Compound & Space group & Theory & Result & experiment \\
\hline
calcite-type InBO$_{3}$ & - & r2SCAN, of the electrons alone, at long wavelengths & refractive index 1.850; birefringence 0.109 & refractive index 1.7756 (at 589.3 nm, along c, minimum-deviation prism) \\
orthorhombic CaLi$_{2}$SiO$_{4}$ & Pmc2$_{1}$ & r2SCAN, of the electrons alone, at long wavelengths & refractive index 1.689; birefringence 0.001 & - \\
trigonal BaGaO$_{4}$B & P3 & r2SCAN, of the electrons alone, at long wavelengths & refractive index 1.756; birefringence 0.087 & - \\
orthorhombic AlCuNa$_{2}$P$_{2}$ & Ibam & r2SCAN, of the electrons alone & refractive index 2.778 & - \\
rhombohedral AlTlO$_{2}$ & R32 & r2SCAN, of the electrons alone, at long wavelengths & refractive index 2.216; birefringence 0.068 & - \\
rhombohedral TiMg$_{2}$SiO$_{6}$ & R3 & r2SCAN, of the electrons alone, at long wavelengths & refractive index 1.947; birefringence 0.170 & - \\
orthorhombic GeSi$_{2}$C$_{3}$ & Cmc2$_{1}$ & r2SCAN, of the electrons alone & refractive index 2.639; birefringence 0.054 & - \\
monoclinic TaPmO$_{4}$ & C2/c & r2SCAN, of the electrons alone, at long wavelengths & refractive index 2.071; birefringence 0.106 & - \\
rhombohedral CsBrO$_{3}$ & R3m & r2SCAN, of the electrons alone, at long wavelengths & refractive index 1.648; birefringence 0.122 & refractive index 1.601 (powder, at 589 nm, along c, grain immersion in white light) \\
cubic NaPF$_{6}$ & Fm-3m & r2SCAN, of the electrons alone, at long wavelengths & refractive index 1.284; birefringence 0.000 & - \\
orthorhombic VRbB$_{2}$O$_{6}$ & Pmn2$_{1}$ & r2SCAN, of the electrons alone, at long wavelengths & refractive index 1.839; birefringence 0.251 & - \\
monoclinic PtPdGe$_{2}$Se$_{2}$ & P2$_{1}$ & r2SCAN, of the electrons alone, at long wavelengths & refractive index 4.742; birefringence 0.123 & - \\
orthorhombic MoK$_{2}$O$_{3}$F$_{2}$ & Pna2$_{1}$ & r2SCAN, of the electrons alone & refractive index 1.663; birefringence 0.045 & - \\
TlPt3O4 & Fm-3m & r2SCAN, of the electrons alone, at long wavelengths & refractive index 3.213; birefringence 0.000 & - \\
Li4NCl & R-3m & r2SCAN, of the electrons alone, at long wavelengths & refractive index 1.918; birefringence 0.010 & - \\
cubic InCs$_{3}$F$_{6}$ & Fm-3m & r2SCAN, of the electrons alone, at long wavelengths & refractive index 1.477; birefringence 0.000 & - \\